Crystal & Symmetry & Case & measured & Method & Remark & Calculated band gap [eV] \\
\hline
triclinic Hg₃GeO₄ & P1 & - & - & MN12-SX & - & 2.7 \\
trigonal ordered Ga₀.₅Al₀.₅As & P3m1 & under biaxial strain of +0.5% in the (0001) plane & - & HSE06 & - & 1.5 \\
monoclinic Al₃GaP₂Sb₂ & Cm & - & - & HSEsol+SOC & - & 1.1 \\
CdZn5Se6 & R3m & on the lattice of CdZn5S6 & unstrained CdZn5Se6 (alloy, F-43m): band gap 2.43 eV (295 K, free-exciton photoluminescence) & HSE06 & - & 2.4 \\
MnAg2 & P4/nmm & - & - & optB88-vdW & not the ground state & 0.0 \\
orthorhombic Mo₂YLaN₆ & Amm2 & under biaxial strain of -2.25% in the (010) plane & - & LDA & - & 0.6 \\
orthorhombic Al₅Nb₃ & Fmm2 & - & - & r2SCAN & - & 0.0 \\
cubic PbPdYLi & F4̄3m & - & - & QSGW & - & 0.4 \\
cubic cesium tantalate (CsTaO₃) & Pm3̄m & - & - & HSE06 & - & 3.0 \\
trigonal PbSnGe₂Te₆ & P312 & under biaxial strain of -1% in the (0001) plane & - & HSE12s+SOC & - & 0.0 \\
orthorhombic ZnCd₄S₂Se₃ & Imm2 & - & - & PBE0 & - & 2.4 \\
Mg2Hg4SeS5 & Cm & - & - & HSE06 & - & 1.5 \\
tetragonal ZnAgNaSiTe₄ & I4̄ & - & - & HISS & - & 2.6 \\
orthorhombic Cu₂SiS₃ & Cmc2₁ & +2.25% biaxial strain in (010), no Poisson relaxation & unstrained Cu2SiS3 (Cc): band gap 2.56 eV (powder) & HISS & - & 2.8 \\
hexagonal GaTi₂N & P6₃/mmc & at the lattice parameters of Ti₂AlN & - & HSE06 & - & 0.0 \\
orthorhombic ordered BeS₀.₂Te₀.₈ & Imm2 & - & - & HSE12s & - & 2.3 \\
tetragonal IrMo & P4/mmm & - & IrMo (Pmma): band gap 0 eV (a metal, no gap) & HSE12s & - & 0.0 \\
cubic SnInAu & F4̄3m & - & - & HSE06 & - & 0.0 \\
TaW2Nb & Immm & - & - & HSEsol & - & 0.0 \\
tetragonal Mg₄GeSe₅ & I4/m & under biaxial strain of +1% in the (001) plane & - & HSE06 & - & 1.5 \\
hexagonal diamond Si & P63/mmc & +1% uniaxial strain along [0001] & unstrained Si (4-layer polytype, P63/mmc): band gap 1.2 eV (optical transmission) & HSE06 & - & 1.0 \\
rhombohedral TiZrHfN₂ & R3m & - & - & HSEsol & - & 0.0 \\
tetragonal Au₄Sc & I4/m & [110] axis strained uniaxially by +1.6% & - & LAK & - & 0.0 \\
MgHg2Zn2Se5 & I-4m2 & - & - & HSE03 & - & 1.2 \\